Within r²SCAN+rVV10, Y6MoSb2 in P-62m is found to have a mean atoms-in-molecules (AIM) charge on Y of 1.31 e, a mean atoms-in-molecules (AIM) charge on Mo of -3.62 e and a mean atoms-in-molecules (AIM) charge on Sb of -2.13 e.
monoclinic C7H14BiNO2S2 in P21, monoclinic was studied in r²SCAN+rVV10 shifted to the HSE06 gap, where its lowest photon energy with direct absorption coefficient α_dir ≥ 1 μm⁻¹ equals 4.22 eV, its computed energy difference ΔE (absorption onset minus band gap) equals 0.07 eV, its lowest photon energy with direct absorption coefficient α_dir ≥ 10 μm⁻¹ equals 4.40 eV, its linear absorption coefficient (direct transitions, 589 nm) equals 0.00 per μm and its η_max of an ideal 0.5 μm thick solar cell (direct transitions only) equals 0.0 %.
Within r2SCAN, hexagonal TaNi6Cu in P-6m2, hexagonal is found to have an EFG Vzz (Ta) of -2.92 ×10²¹ V/m², a Ta-site field-gradient asymmetry parameter of 0.00, a magnitude of the Ta quadrupole coupling constant of 224 MHz, a position of the highest-frequency peak in the tantalum NQR spectrum of 48.0 MHz, an EFG Vzz (Cu) of 1.14 ×10²¹ V/m² and a Cu-site field-gradient asymmetry parameter of 0.00.
trigonal CaV2O6 in P-31m, trigonal was studied in r2SCAN, where its ∂Eg/∂p equals 5.3 meV/GPa, its computed derivative of the band gap with respect to ln V equals -0.58 eV, its computed volume deformation potential of the minimum direct band gap equals -0.44 eV and its K equals 111 GPa. In experiments on CaV2O6 (C2/m), the bulk modulus is 49.1 GPa (powder, high-pressure synchrotron X-ray diffraction).
Within r2SCAN, orthorhombic Mn2Co3Ge in Cmmm, orthorhombic is found to have a D(EF) of 0.52 per eV per atom.
Within r²SCAN+rVV10 shifted to the HSE06 gap, tetragonal CuScTe2 in P-421m, tetragonal is found to have a computed energy difference ΔE (absorption onset minus band gap) of 0.45 eV, a lowest photon energy with direct absorption coefficient α_dir ≥ 10 μm⁻¹ of 1.83 eV, a linear absorption coefficient (direct transitions, 589 nm) of 51 per μm and a η_max of an ideal 0.5 μm thick solar cell (direct transitions only) of 23.3 %.
monoclinic Ti2NbC in C2/m, monoclinic was studied in r2SCAN, where its C11 equals 322 GPa, its C12 equals 111 GPa, its C13 equals 71.5 GPa, its C22 equals 325 GPa, its C23 equals 82.0 GPa and its C33 equals 262 GPa.
monoclinic ScNb5C3 in C2/m, monoclinic was studied in r2SCAN, where its cell volume per atom equals 14.5 Å³ per atom.
tetragonal YAgGa5 in P4/mmm, tetragonal was studied in r2SCAN, where its Y 4d PDOS per atom integrated over occupied states equals 2.4, its normalized first moment of the occupied Y 4d projected density of states about EF equals -3.08 eV, its Ag 4d PDOS per atom integrated over occupied states equals 9.6, its normalized first moment of the occupied Ag 4d projected density of states about EF equals -6.26 eV, its Ga 4s PDOS per atom integrated over occupied states equals 1.2 and its normalized first moment of the occupied Ga 4s projected density of states about EF equals -6.32 eV.
trigonal Pu2O2Se in P-3m1, trigonal was studied in r2SCAN, where its magnetic moment on the plutonium atom equals 4.35 Bohr magnetons, its magnetic moment on the oxygen atom equals -0.04 Bohr magnetons and its magnetic moment on the selenium atom equals -0.05 Bohr magnetons.
Within r2SCAN, monoclinic Mg2Pt4Cu3 in C2/m, monoclinic is found to have an ε2 at 0.5 eV excluding the intraband (Drude) term of 62, an ε2 at 0.75 eV excluding the intraband (Drude) term of 52, an ε2 at 1 eV excluding the intraband (Drude) term of 41, an ε2 at 1.25 eV excluding the intraband (Drude) term of 31, an ε2 at 1.5 eV excluding the intraband (Drude) term of 28 and an ε2 at 2 eV excluding the intraband (Drude) term of 21.
Within r2SCAN, tetragonal Ce2IrIn8 in P4/mmm, tetragonal is found to have a maximum ρλ over the transport axes of 42.7 ×10⁻¹⁶ Ω m².
tetragonal CdZnGa4S8 in P-4, tetragonal was studied in r2SCAN, where its EFG Vzz (Cd) equals 1.99 ×10²¹ V/m², its Cd-site field-gradient asymmetry parameter equals 0.00, its EFG Vzz (Zn) equals 1.93 ×10²¹ V/m², its Zn-site field-gradient asymmetry parameter equals 0.00, its magnitude of the Zn quadrupole coupling constant equals 5.70 MHz and its position of the highest-frequency peak in the zinc NQR spectrum equals 1.71 MHz.
Er2CuB4O10 in P21/c was studied in r²SCAN+U, where its avg. spin mag. moment per Cu (own + induced) equals 1 Bohr magnetons.
Within r2SCAN, tetragonal Ca2MgIn9 in P4/mmm, tetragonal is found to have a reflectivity at 450 nm of 82 %, a reflectivity at 550 nm of 85 %, a reflectivity at 633 nm of 85 % and a reflectivity at 650 nm of 85 %.
Mo2C in P-3m1 was studied in r2SCAN, where its ε2 at 3 eV excluding the intraband (Drude) term equals 21 and its ε2 at 5 eV excluding the intraband (Drude) term equals 10.
trigonal CsSrGaF6 in P312, trigonal was studied in HSE06, where its computed VBM–CBM gap equals 7.96 eV.
tetragonal La2Ag4ZnAl3 in P-4m2, tetragonal was studied in r2SCAN, where its mean atoms-in-molecules (AIM) charge on La equals 1.54 e, its mean atoms-in-molecules (AIM) charge on Ag equals -1.45 e, its mean atoms-in-molecules (AIM) charge on Zn equals -0.02 e and its mean atoms-in-molecules (AIM) charge on Al equals 0.91 e.
GdPd2Ga in Pnma was studied in r2SCAN, where its Gd 5d PDOS per atom integrated over occupied states equals 2.0, its normalized first moment of the occupied Gd 5d projected density of states about EF equals -2.59 eV, its Gd 4f PDOS per atom integrated over occupied states equals 7.1, its normalized first moment of the occupied Gd 4f projected density of states about EF equals -5.45 eV, its Pd 4d PDOS per atom integrated over occupied states equals 9.3 and its normalized first moment of the occupied Pd 4d projected density of states about EF equals -3.27 eV.
orthorhombic ScNiRhPd in Pmmm, orthorhombic was studied in r2SCAN, where its magnetic moment on the scandium atom equals -0.07 Bohr magnetons, its magnetic moment on the nickel atom equals 0.77 Bohr magnetons, its magnetic moment on the rhodium atom equals 0.36 Bohr magnetons and its magnetic moment on the palladium atom equals 0.15 Bohr magnetons.
Within r²SCAN+U+rVV10, Cs2Mn2Cl7 in Cmmm is found to have a mean atoms-in-molecules (AIM) charge on Cs of 0.90 e, a mean atoms-in-molecules (AIM) charge on Mn of 1.51 e and a mean atoms-in-molecules (AIM) charge on Cl of -0.69 e.
Mg2Pd3Zn6 in P-1 was studied in r2SCAN, where its distance between nearest zinc atoms equals 2.57 Å, its distance between the nearest palladium and zinc atoms equals 2.60 Å and its distance between the nearest magnesium and zinc atoms equals 2.68 Å.
tetragonal LaRuAsO in P4/nmm, tetragonal was studied in r2SCAN, where its ε2 at 0.5 eV excluding the intraband (Drude) term equals 1.8, its ε2 at 0.75 eV excluding the intraband (Drude) term equals 4.4, its ε2 at 1 eV excluding the intraband (Drude) term equals 4.1, its ε2 at 1.25 eV excluding the intraband (Drude) term equals 4.5, its ε2 at 1.5 eV excluding the intraband (Drude) term equals 4.5 and its ε2 at 2 eV excluding the intraband (Drude) term equals 22.
tetragonal La5Mg3 in P4/mmm, tetragonal was studied in r2SCAN, where its relative change in magnetic moment per unit volumetric strain, (dM/M)/(dV/V) equals 1.16 and its K equals 30.1 GPa.